Calculated properties

Pb3 Se2 Sn2 Te3 (I4mm), uniaxial ε_[110] = +3%, ε$_⊥$ = 0 by GGA-PBEsol -> hole mass (harmonic mean over directions) 0.179 m_e
CsAgPb2I6 (P4/mmm) by GGA-PBEsol -> hole mass (harmonic mean over directions) 0.719 m_e
cubic CsPbBr$_3$ by r2SCAN+D3(BJ) -> hole mass (harmonic mean over directions) 0.162 m_e, shear modulus (Hill average) 9.65 GPa, Young's modulus (Hill average) 25.29 GPa, elastic constant C11 53.16 GPa, elastic constant C12 6.76 GPa; vs experiment: CsPbBr3 (Pnma): hole mass = 0.24 m_e (single crystal, angle-resolved photoelectron spectroscopy), Young's modulus = 15.8 GPa
InAlO3 (R3c) by r²SCAN -> hole mass (harmonic mean over directions) 2.757 m_e, shear modulus (Hill average) 108.3 GPa, Young's modulus (Hill average) 273.2 GPa, elastic constant C11 399.6 GPa, elastic constant C12 163.8 GPa